CON6 (Pnma): theory against experiment

### Volume
| source | value | notes |
|---|---|---|
| r²SCAN+rVV10 | 12.8 Å³/atom | calculated |
| r²SCAN+D3(BJ)-ATM | 13.28 Å³/atom | calculated |
| PET-MAD-S 1.6+D3(BJ) (machine-learned potential) | 13.29 Å³/atom | calculated |
| rev-vdW-DF2 | 13.24 Å³/atom | calculated |
| r²SCAN+D3(BJ) | 12.8 Å³/atom | calculated |
| rVV10 | 13.1 Å³/atom | calculated |
| HSE06+D3(BJ) | 14 Å³/atom | calculated |
| measured | 13.58 Å³/atom | 150 K, diffraction |